Computed values

MgCdTaPd9 (I4/mmm) by DFT-HSE06 (remark: doubtful: it includes the strain energy of another functional's geometry) -> energy relative to the composition-weighted average of Mg2TaPd9 and Cd2TaPd9 in their P4/mmm forms 1.401 meV atom⁻¹
(010) Ag3SeF2 surface (Immm), t_film = 10.3 Å by DFT (LDA) -> mean density of states in a window of roughly ±0.2 eV centred on EF 0.291 states/eV per atom
Pt2Cu, (0001) film, approx. thickness 13 Å, Ni instead of the outermost Pt by PBEsol+SOC -> net spin moment 0.21 μ_B/atom
WSe6ICl6 (P-1), sulfur dopant on a selenium site (SSe) (site 3 of 3), site fraction 1/12 by rVV10 -> mean density of states in a window of roughly ±0.4 eV centred on EF 0.559 states/eV per atom
NiCuIn4 (P4/mmm), (101) surface, 10.7 Å film by DFT-PBEsol -> surface energy per unit area 0.96 J/m^2
Hf3Ti7Ga3Sb3 (P-62m) by DFT-PBEsol -> mean density of states in a window of roughly ±0.4 eV centred on EF 0.756 states/eV per atom
(110) LaScPd2 surface (P4/mmm), t_film = 4.8 Å by DFT-r2SCAN -> calculated VBM–CBM gap 0.00 eV
PtBi2 (P-3m1) by DFT (LDA) -> mean density of states in a window of roughly ±0.4 eV centred on EF 0.553 states/eV per atom
USiS (P4/nmm), vanadium dopant on a uranium site, site fraction 1/8 by DFT (LDA) -> mean density of states in a window of roughly ±0.4 eV centred on EF 1.581 states/eV per atom, degree of spin polarisation around EF 40.47 %, total spin magnetic moment of the cell 10.98 μB, largest atomic spin magnetic moment 1.568 μB
(010) Mo2Co3Si4 surface (Imm2), t_film = 5.8 Å by DFT-r2SCAN -> ⟨dNN⟩ 2.284 Å, slab thickness d between the centres of the outermost atoms 3.850 Å, shortest interatomic distance 2.208 Å
Mg10NiRh11P2 (Cm) by DFT-HSE06 -> mean density of states in a window of roughly ±0.4 eV centred on EF 0.247 states/eV per atom
MgY4In3, (100) film, about 10 Å thick ({110} on the underlying cubic axes), with Hg for the outermost In by DFT-PBEsol -> vacuum work function 3.58 eV
(110) Cu2SnSSe2 surface (Cmc21), t_film = 11.8 Å by DFT-HSE06 -> calculated direct band gap 0.971 eV
Ni4Cu3Al7 (Amm2), germanium dopant on an aluminum site (GeAl) (site 2 of 7), 14.3% Ge doping by vdW-DF-cx -> mean density of states in a window of roughly ±0.4 eV centred on EF 0.297 states/eV per atom
(110) AgCu3 surface (P4/mmm), t_film = 7.6 Å by DFT-PBEsol -> surface energy per unit area 1.50 J/m^2
Ca2LaYAl4Si4 (C2/m) by DFT-r2SCAN -> transverse elastic wave velocity in the polycrystal 3.882 km/s, Debye temperature derived from elastic moduli 455.6 K
B5P2AsSb2 (Imm2), silicon dopant on an antimony site (SiSb) (site 1 of 2), site fraction 1/10 by DFT-r2SCAN -> lattice parameter a 3.415 Å, lattice constant b 3.412 Å, unit-cell parameter c 24.44 Å, doped-site bond distance d_avg, averaged over the 4 nearest neighbours 2.043 Å, ΔV_atom/V_atom -1.495 %
aluminum sulfide, sheet by HISS -> conduction band minimum below the vacuum level 3.36 eV
PbSnS2 (Pmmn), (100) surface, 6.2 Å film by DFT-r2SCAN (remark: doubtful) -> vacuum work function 3.97 eV [experiment: Sn0.5Pb0.5S (alloy, orthorhombic layered (SnS type), Pnma): work function = 4.2 eV (film, (100) face, UPS)]
RuIr3Co2 (P-1) by vdW-DF-cx (remark: not the ground state) -> mean density of states in a window of roughly ±0.4 eV centred on EF 1.280 states/eV per atom, degree of spin polarisation around EF -1.17 %, largest atomic spin magnetic moment 0.850 μB
(010) copper germanate surface (P21/c), t_film = 10.1 Å by DFT-PBEsol (remark: doubtful: two programs disagree under PBEsol) -> largest atomic spin magnetic moment 0.609 μB
Hf2Sb (I4/mmm) by PET-OMat-S (machine-learned potential) -> ΔEf -0.38 eV per atom
Hf2ZrS2Se4 (P3m1), neutral sulfur vacancy (VS) (next to 3 Zr), 36-atom host supercell by r2SCAN+rVV10 -> average displacement of first-nearest-neighbor atoms away from the defect site 0.068 Å, displacement d_max of the most displaced host atom 0.069 Å
Mo3S5Te, iodine dopant on a sulfur site (IS) (site 3 of 5) in a sheet, site fraction 1/15 by DFT-PBEsol -> total spin magnetic moment of the cell 1 μB, largest atomic spin magnetic moment 0.238 μB